Computed values

crystal  space group  experimental value  functional  volume [Å³ per atom]
Ta₅HfC₆  C2/m  -  r2SCAN  11.3
ordered Cs₀.₈Rb₀.₂Br  Immm  -  r2SCAN+rVV10  45.7
Co₂Ti₄Ge₅  Ibam  -  r2SCAN  14.5
PaIr3  Pm-3m  volume = 16.57 Å³/atom (diffraction)  r2SCAN  16.8
C₁₈H₁₇F₃N₂  P1̄  -  r2SCAN+rVV10  9.5
C₆H₆MnN₄S₂  P2₁/c  volume = 13.77 Å³/atom (113 K, diffraction)  r2SCAN+rVV10  13.0
Y3Rh  Pnma  -  r2SCAN  27.3
ZnN₂H₆Se₄  P2₁  -  r2SCAN+rVV10  14.6
CsCO  I4/mmm  -  r2SCAN  21.5
Pt₃Ca₄  R3̄m  -  r2SCAN  23.8
Mn₂Fe₃SbP₆O₂₄  R3  -  r2SCAN+U  12.5
BaCu2H4  Cc  -  r2SCAN  12.7
Ti₂K₅S₆  C2/c  -  r2SCAN+rVV10  30.1
GaAgMg₃  C2/m  -  r2SCAN  19.2
Zn₃Ni₂Sr  Cmcm  -  r2SCAN  16.9
MnCa₂Br₆  P3̄1m  -  r2SCAN+U+rVV10  30.4
Y2Ni4Ge3Si  P-4m2  -  r2SCAN  15.4
In₄HgSe₃  Pmn2₁  -  r2SCAN+rVV10  32.2
YPd14Sb  P4/mmm  -  r2SCAN  15.8
Rh₂HoGe₂  I4/mmm  -  r2SCAN  17.2
AlEu₂NaP₃  C2/m  -  r2SCAN  22.7
MgTi2Rh3  P4/mmm  -  r2SCAN  14.8
CeLaGeI₂  P3m1  -  r2SCAN+rVV10  37.0
Al₂Au₃Cu₂  Immm  -  r2SCAN  15.0
ThNa₃I₇  Cm  -  r2SCAN+rVV10  42.4
AlFe₂Y₆  Immm  -  r2SCAN  25.8
Fe3Cm(BO3)4  R32  -  r2SCAN+U  10.2
K4Y3PaTe8  R-3m  -  r2SCAN+rVV10  35.2
Au₄AgMg  C2/m  -  r2SCAN  17.4
Mg₃Cs₂H₈  C2/m  -  r2SCAN  16.8
C₁₄H₁₉BrO₄  P2₁  -  r2SCAN+rVV10  8.5
Mg₂GeBi  R3m  -  r2SCAN+rVV10  24.3